Calculated properties

With r²SCAN0, we obtain for Au2ZnSiS4 (Pmn2_1, orthorhombic) (biaxial ε_∥ = -1.2%, (001) plane) a calculated VBM–CBM gap of 3.4 eV.

With HSE, we obtain for SrRh3Sn2 (P6mm, hexagonal) a V/N of 20 Å^3/atom.

Calculations on lanthanum aluminate (Imma, orthorhombic) with HSE yield a calculated minimum direct band gap of 5.285 eV. Experiment gives LaAlO3 (R-3c) a band gap of 5.6 eV (single crystal, optical measurement).

With DFT-LDA, we obtain for SrNiGa3 (I4mm) a V/N of 18 Å^3/atom.

With r²SCAN, we obtain for MgPbSi2Sb4 (I-4) (on the lattice of MgCdSi2Sb4) a N(E) within ~0.2 eV of E_F of 0.341 states/eV per atom.

Calculations on PbTe (P63/mmc) (-1.6% uniaxial strain along [11-20]) with HSE yield a lowest ω_opt(Γ) (< 0 if imaginary) of -30.32 cm⁻¹.

With HSE, we obtain for TiRhAl4 (Cmmm) an E_f of -0.4 eV per atom.

With WC, we obtain for MoRu2Ni (P-6m2, hexagonal) (P = 4.5 GPa) a V/N of 13 Å^3/atom.

Calculations on Zr6ScGa2C3 (C2/m) with DFT-LDA yield a N(E) within ~0.4 eV of E_F of 0.813 states/eV per atom.

Calculations on Ca4Po3Te (Pm-3m, cubic) (biaxial ε_∥ = +3.6%, (001) plane) with r²SCAN+D3(BJ)-ATM yield a calculated minimum direct band gap of 1.916 eV.

Calculations on NaLiZrF6 (P312, trigonal) with r²SCAN yield a Γ-point frequency of the computational cell's topmost phonon branch of 576.3 cm⁻¹ and a formation energy referenced to the P-31m phases of Na2ZrF6 and Li2ZrF6 of 13.60 meV per atom.

With LDA (VWN), we obtain for VCrB4 (Pmmm) (remark: doubtful: it includes the strain energy of another functional's geometry) a formation energy referenced to the P6/mmm phases of VB2 and CrB2 of -6.006 meV per atom.

Calculations on potassium hexabromohafnate (C2/m, monoclinic) with HSE (remark: doubtful) yield an effective mass of electrons of 1.65 m_e.

Calculations on tetradymite-type Sb2SeTe2 (R-3m, rhombohedral) ([1-100]–[0001] shear strain: +4.5%) with r²SCAN+D3(BJ) yield a lowest ω_opt(Γ) (< 0 if imaginary) of 42.86 cm⁻¹.

With GGA-PBEsol, we obtain for NbAsS (Immm, orthorhombic) (ε_[001] = +1.5%, uniaxial) a V/N of 17 Å^3/atom.

Calculations on Zn2Al2S2Se3 (P-3m1) with rVV10 yield a lowest ω_opt(Γ) (< 0 if imaginary) of -72.24 cm⁻¹.

Calculations on Ba3In2O6 (I4/mmm, tetragonal) with MS1 yield a V/N of 18 Å^3/atom. When it is measured, the volume is 17.29 Å³/atom (diffraction).

Calculations on ordered AlSb0.75As0.25 (P2_1, monoclinic) with PET-OMAD-S+D3(BJ) (machine-learned potential) yield a V/N of 24 Å^3/atom.

Calculations on LiIrSe2 (P-3m1) with MACE-MPA-0 (machine-learned potential) yield a C44 of 17.42 GPa, a VRH Poisson's ratio of 0.266, a speed of sound (longitudinal, polycrystalline) of 3.140 km/s, a polycrystalline transverse sound velocity of 1.772 km/s and a Debye temperature Θ_D from the average sound velocity of 220.6 K.

Calculations on tetrapalladium sulfide (P-42_1c, tetragonal) (+2% [110] uniaxial strain, lateral dimensions fixed) with r²SCAN+D3(BJ) yield a N(E) within ~0.2 eV of E_F of 0.504 states/eV per atom, an energy difference ΔE with respect to the unstrained lattice of 4.028 meV per atom and a uniaxial stress (+ tensile, − compressive) of 4.322 GPa.

Calculations on Cu2SiS3 (Imm2) with MS1 (remark: doubtful) yield a hole conductivity effective mass (directional harmonic mean) of 1.228 m_e.

Calculations on NaYSeTe (I2_12_12_1, orthorhombic) (biaxial ε_∥ = -0.8%, (001) plane) with DFT-LDA yield a calculated VBM–CBM gap of 2.2 eV.

With AM05, we obtain for TaSi2C3 (I-4m2, tetragonal) a N(E) within ~0.2 eV of E_F of 0.356 states/eV per atom.

Calculations on LiNCO (Cmcm, orthorhombic) with PBEsol+D3(BJ) yield a calculated minimum direct band gap of 4.731 eV.